Crystal & Space group & Theory & Remark & Result & measured \\
\hline
ordered Hg₀.₂₅Zn₀.₇₅Te & Pmn2₁ & DFT-HSE06 & - & calculated least direct gap 1.57 eV & - \\
AlO₅Ti₂ & C2/m & DFT-HSE06 & - & calculated least direct gap 1.58 eV; density 3.86 g/cm³; energy above competing phases 31 meV/atom & - \\
CdCr₂S₄ thiospinel & - & DFT-HSE06 & - & calculated least direct gap 2.14 eV & - \\
Ag₂AlBSe₄ & I4̄ & DFT-HSE06 & - & calculated least direct gap 2.40 eV & - \\
LiGe3SbTe5 & R3m & HSE06+D3 & - & calculated least direct gap 0.82 eV; density 6.38 g/cm³; energy above competing phases 14 meV/atom & - \\
Ag₂GeMgTe₄ & I4̄2m & DFT-HSE06 & - & calculated least direct gap 0.78 eV & - \\
InS₆Sb₃ & Cmc2₁ & HSE06+D3 & - & calculated least direct gap 2.02 eV; density 4.59 g/cm³; energy above competing phases 117 meV/atom & - \\
ottemannite S₃Sn₂ & Pnma & HSE06+D3 & - & calculated least direct gap 1.10 eV; density 4.97 g/cm³; energy above competing phases 2 meV/atom & density = 4.806 g/cm³ (ottemannite, calculated from X-ray cell) \\
NdBi2O4Cl & P4/mmm & DFT-HSE06 & 4f levels left out & calculated least direct gap 2.65 eV & - \\
O₈Sn₃Sr₂ & P6₃mc & DFT-HSE06 & - & calculated least direct gap 3.75 eV & - \\
GeLi₂O₃ & Cmc2₁ & DFT-HSE06 & - & calculated least direct gap 5.78 eV; density 3.50 g/cm³; energy above competing phases -37 meV/atom & optical gap = 6.0 eV, density = 3.53 g/cm³ (orthorhombic) \\
Cd₂SeTe₂Zn & P3m1 & DFT-HSE06 & - & calculated least direct gap 1.33 eV & - \\
OsSi₂ & Cmce & DFT-HSE06 & - & calculated least direct gap 1.56 eV; calculated band gap with spin-orbit coupling 1.40 eV & band gap = 1.4 eV (thermal activation of high-temperature resistivity) \\
monoclinic BiO₃Sc & - & DFT-r2SCAN & - & calculated least direct gap 3.38 eV & - \\
MoO₃₃Ta₁₂ & C2 & DFT-HSE06 & - & calculated least direct gap 4.17 eV; density 7.32 g/cm³; energy above competing phases -19 meV/atom & - \\
Mg4TeSe2S & Pmn21 & r²SCANh & - & calculated least direct gap 3.89 eV; calculated band gap with spin-orbit coupling 3.73 eV; density 3.20 g/cm³; energy above competing phases 19 meV/atom & - \\
MgBeS2 & I-42d & DFT-HSE06 & - & calculated least direct gap 4.18 eV & - \\
BaCuS₃Y & Cmcm & DFT-HSE06 & - & calculated least direct gap 2.40 eV; density 4.61 g/cm³; energy above competing phases -58 meV/atom & - \\
zincblende AsGa & - & DFT-HSE06 & - & calculated least direct gap 1.45 eV & band gap = 1.4 eV (zincblende) \\
CrO₃Y & Pnma & r²SCAN+U & - & calculated least direct gap 3.05 eV & - \\
Al₄Ge₅Mg₂O₁₈ & Cccm & DFT-HSE06 & - & calculated least direct gap 5.75 eV & - \\
BiS₃Sc & R3c & DFT-HSE06 & - & calculated least direct gap 2.46 eV & - \\
La₂O₄Zn & P4₂/ncm & DFT-HSE06 & - & calculated least direct gap 3.26 eV; density 6.87 g/cm³; energy above competing phases 89 meV/atom & - \\
GeSiTe₃ & P1̄ & DFT-HSE06 & - & calculated least direct gap 1.67 eV & - \\